DFT results

Q: What does DD-r2SCANH give for H2SO4 (C2/c) (external pressure of 3 GPa)?
A: The calculated band gap is 11.35 eV.

Task: estimate the r2SCAN0 result for Fe2RuOsP8 (C2/m) (uniaxial [001] strain of -1%).
Answer: calculated band gap 2.28 eV

Task: estimate the HISS result for GaAlNa2S4 (I-4).
Answer: calculated band gap 4.84 eV

Q: What does hybrid DFT (HSE06) give for CuHfSi2 (P4/nmm)?
A: The calculated band gap is 0.00 eV.

Q: What does hybrid DFT (HSE06) give for CdZnLa2Cs2S6 (Amm2)?
A: The calculated band gap is 3.69 eV.

Task: estimate the BEEF-vdW result for Cd2Ga2S5 (P-3m1).
Answer: calculated band gap 0.39 eV

Task: estimate the WC result for AcKTe2 (R-3m).
Answer: calculated band gap 1.79 eV

Task: estimate the r2SCAN+rVV10 result for MgAgBi (P4/nmm).
Answer: calculated band gap 0.00 eV

Task: estimate the DFT (r2SCAN) result for zinc-blende CdSe (F-43m) (-2.4% axial strain along [111] at fixed cross-section).
Answer: calculated band gap 1.00 eV
Experiment gives unstrained CdSe (sphalerite, F-43m) a band gap of 1.7 eV (300 K, direct).

Q: What does hybrid DFT (HSE06) give for Al2Pt2RuCoTi2 (C222)?
A: The calculated band gap is 0.00 eV.

Task: estimate the HISS result for InGa4As2Sb3 (R3m) (remark: doubtful).
Answer: calculated band gap 0.44 eV

Q: What does HISS+SOC give for BiNiLa (F-43m) ([001], [110] shear strain component = +1.2%)?
A: The calculated band gap is 0.35 eV.

Q: What does DFT-LDA give for MoTa3Si2 (Cmmm)?
A: The calculated band gap is 0.00 eV.

Q: What does LAK give for MoPt2-type VPt2 (Immm) (-1% biaxial strain in the (001) plane)?
A: The calculated band gap is 0.00 eV.

Task: estimate the r2SCAN+rVV10 result for LuNi2P2 (P-3m1).
Answer: calculated band gap 0.00 eV

Q: What does hybrid DFT (HSE06) give for SnCdLi2Te4 (I-4)?
A: The calculated band gap is 1.88 eV.

Task: estimate the TASK result for NbFr2SeCl5 (I4mm) (uniaxial [001] strain of -1.5%).
Answer: calculated band gap 2.37 eV

Q: What does GW (G0W0 from PBEsol) give for NbLaSe4 (I4_1/a)?
A: The calculated band gap is 1.66 eV.

Q: What does LAK give for MoMg3P4 (Pmn2_1) (uniaxial [100] strain of -0.5%)?
A: The calculated band gap is 1.06 eV.

Q: What does PBEsol+DMFT give for AlCuRu2 (Pmmm) (in the unit cell of Pt2CuAl)?
A: The calculated band gap is 0.00 eV.

Task: estimate the hybrid DFT (HSE06) result for CdCaSe2 (R-3m).
Answer: calculated band gap 2.53 eV

Task: estimate the DFT-LDA result for In2AlGaS4 (P1) (on the lattice of In2AlGaSe4).
Answer: calculated band gap 1.15 eV

Task: estimate the hybrid DFT (HSE06) result for Al2GaN3 (Imm2) ((001) plane strained biaxially by -1%).
Answer: calculated band gap 4.47 eV
As measured, Al2GaN3 (alloy, P63mc) has a band gap of 4.87 eV (film, optical transmittance and reflectance).

Q: What does optB88-vdW give for ordered Sc0.625Ga0.375N (P4mm) (in the unit cell of Sc5Al3N8)?
A: The calculated band gap is 0.37 eV.